Crystal	Symmetry	Case	Functional	Remark	Mean atomic volume [Å³/atom]	measured
monoclinic PS$_{2}$	C2/m, no. 12	-	PBEsol+D3(BJ)	-	17.0	-
B20 NiSi	P213	-3% biaxial strain in the (001) plane	DFT-PBEsol	-	11.0	unstrained NiSi (Pnma): volume = 12.15 Å³/atom (diffraction)
monoclinic Cd$_{2}$Hg$_{2}$SeS$_{2}$Te	Pm, no. 6	-1% uniaxial strain along [010]	Hartree-Fock	-	30.9	-
tetragonal BaCaMg	I4mm, no. 107	-1% biaxial strain in the (110) plane	DFT (LDA)	-	36.9	-
tetragonal NbPd$_{2}$	I4/mmm, no. 139	-	HSEsol	-	15.4	-
C11b Ti$_{2}$Pd	-	-3% biaxial strain in the (100) plane	DFT-r2SCAN	-	15.4	unstrained Ti2Pd (I4/mmm): volume = 16.00 Å³/atom (diffraction)
monoclinic CdHg$_{5}$Se$_{2}$Te$_{4}$	Cm, no. 8	at 2 GPa	HISS	-	31.4	-
orthorhombic Sr$_{2}$ZnO$_{3}$	Immm, no. 71	-	DFT-HSE06	-	14.6	-
tetragonal GaMoO$_{4}$F	P4/nmm, no. 129	at 12 GPa	SOGGA	-	11.9	-
rhombohedral BaCaSe$_{2}$O$_{6}$	R$\bar{3}$, no. 148	-	SevenNet-0+D3(BJ) (machine-learned potential)	-	17.0	-
tetragonal MgCdZn$_{2}$Te$_{4}$	P$\bar{4}$2m, no. 111	-	DFT-r2SCAN	-	31.5	-
AgCu2I4	I-4	-	OFR2	-	30.8	-
monoclinic Nb$_{5}$Co	P2/m, no. 10	-	SevenNet-l3i5 (machine-learned potential)	-	17.3	-
cubic Gd$_{3}$ScO	Pm$\bar{3}$m, no. 221	at 4.5 GPa	AM05+U	not the ground state	21.7	-
BeZn2O3	Imm2	-	PBEsol+D3(BJ)	-	9.8	-
tetragonal BaInN	P4/nmm, no. 129	-	DFT-HSE06	-	23.9	-
hexagonal CsAgSe	P6$_{3}$/mmc, no. 194	-	DFT-HSE06	-	32.9	-
trigonal YLiSe$_{2}$	P$\bar{3}$m1, no. 164	-	DFT-r2SCAN	-	23.3	-
WC-type ZrS	P-6m2	-	WC	-	17.5	ZrS (P4/nmm): volume = 19.88 Å³/atom (diffraction)
trigonal SrCa$_{2}$O$_{3}$	P$\bar{3}$m1, no. 164	at 3 GPa	DFT-r2SCAN	-	14.5	-
ZnSbP	P1	-	DFT-r2SCAN	-	23.0	-
CdZnHg2STe3	Amm2	-1.6% biaxial strain in the (001) plane	DFT-HSE06	-	30.8	-
rhombohedral In$_{5}$Al$_{2}$P$_{4}$As$_{3}$	R3m, no. 160	-	GFN1-xTB (tight binding)	-	25.0	-
rhombohedral B$_{2}$PSb	R3m, no. 160	at 8 GPa	DFT-r2SCAN	-	14.0	-